DFT results

[DFT (PBEsol)] chalcopyrite CGSe: V/N = 21.5 A^3/atom [measured: volume 21.76 Å³/atom (293 K, diffraction)]
[PET-OMAD-S (machine-learned potential)] rhombohedral Zr2ScB6 (R-3m, #166): B0 = 212 GPa
[DFT (PBEsol)] GeP3 (R-3m), on the lattice of SnP3: electrical resistivity at 300 K = 39.5 μΩ cm
[GFN1-xTB (tight binding)] rock-salt silver monochloride, P21/m symmetry prior to optimization: energy relative to the rock-salt phase = 0.02 meV/atom
[PBE+rVV10L] rock-salt lanthanum monophosphide, pressurized to 8 GPa (remark: doubtful): D(E) averaged from about 0.2 eV below to about 0.2 eV above EF = 0.126 states/eV per atom
[DFT (PBEsol)] tetragonal AgLi (I41/amd, #141): phonon-limited basal-plane resistivity at room temperature = 7.377 μΩ cm, c-axis resistivity due to electron-phonon scattering at room temperature = 4.591 μΩ cm, electron-phonon coupling parameter = 0.254, electron mean free path λ (300 K) = 17.99 nm
[DFT (PBEsol)] rhombohedral silver indium disulfide (AgInS2) (R-3m, #166) (remark: without LO-TO splitting): highest Γ-point phonon frequency = 257 cm⁻¹
[DFT (PBEsol)] cubic PdPt3 (Pm-3m, #221): Hill shear modulus = 71.93 GPa, polycrystalline Young's modulus (Hill) = 198.2 GPa, max. Γ phonon freq. (computed cell) = 210.6 cm⁻¹, enthalpy of mixing ΔH_mix with respect to pure Fm-3m palladium and Fm-3m platinum = -24.95 meV/atom, ν_VRH = 0.378, speed of sound (longitudinal, polycrystalline) = 4.349 km s⁻¹
[DFT (PBEsol)] rock-salt calcium monoselenide: average high-frequency dielectric constant = 5.841, orientation-averaged phonon thermal conductivity at room temperature = 14.96 W/(m K), lattice thermal conductivity (κxx + κyy + κzz)/3 at room temperature with one isotope per element = 16.28 W/(m K), long-wavelength index of refraction (isotropic average) = 2.417, double refraction (ne − no) = 0.000 [measured: electronic permittivity 5.04 (rock-salt), refractive index 2.274 (B1, at 589 nm)]
[GFN1-xTB (tight binding)] α-elemental tin (Fd-3m, #227): V/N = 34.4 A^3/atom [measured: volume 34.19 Å³/atom (diffraction)]
[DFT (PBEsol)] B2 MgLa, under uniaxial strain of +2% in the [001] direction: V/N = 30.0 A^3/atom [measured: unstrained MgLa (Pm-3m): volume 31.29 Å³/atom (diffraction)]
[DFT (PBEsol)] tetragonal AlGaP2 (P-4m2, #115): ΔEf = -0.49 eV/atom